Simulation summary

formula; symmetry; system; theory; remark; net magnetic moment [μB per atom]; measured
FeGaSi; F-43m, cubic; in the unit cell of FeGaGe; DFT-HSE06; doubtful: the cells may be in different spin or electronic states, so their differences needn't come from the stated change; 0.7; -
CoPt3; C2/m, monoclinic; (001) in-plane biaxial strain of +3.6%, no out-of-plane cell relaxation; DFT (LDA); -; 0.7; unstrained Co0.25Pt0.75 (Pm-3m): saturation moment per atom = 0.7 μB
W3TiC4; P-6m2; -; DFT-r2SCAN; doubtful: two programs disagree under PBEsol; 0.1; -
CuFePdPt; F222, orthorhombic; -; r2SCAN+rVV10; -; 1.0; -
AgCo4Ta; F-43m, cubic; in the unit cell of TaRhCo4; DFT-PBEsol; -; 0.5; -
MnFe2Ga3; Cmmm; -; DFT-r2SCAN; -; 1.1; -
L12 Pt3V; -; uniaxially strained by -2% along [111]; r2SCAN+SOC; doubtful; 0.3; unstrained Pt3V (Pm-3m): saturation moment per atom = 0.025 μB (4.2 K, high-field magnetization to 150 kOe)
MnPt3; Pm-3m, cubic; in the unit cell of MnFe3; DFT-HSE06; -; 1.2; MnPt3 (Pm-3m): net moment = 1.01 μB/atom (give or take 0.08, on a bulk sample)
Co5Ni; P2/m, monoclinic; -; r2SCAN+rVV10; -; 1.6; -
NbS3TeV; P3m1, trigonal; -; rVV10+SOC; -; 0.1; -
FeIrSe6Sr; P312, trigonal; -; DFT (LDA); -; 0.0; -
F6FeFr; R-3, rhombohedral; -; DFT (LDA); -; 0.4; -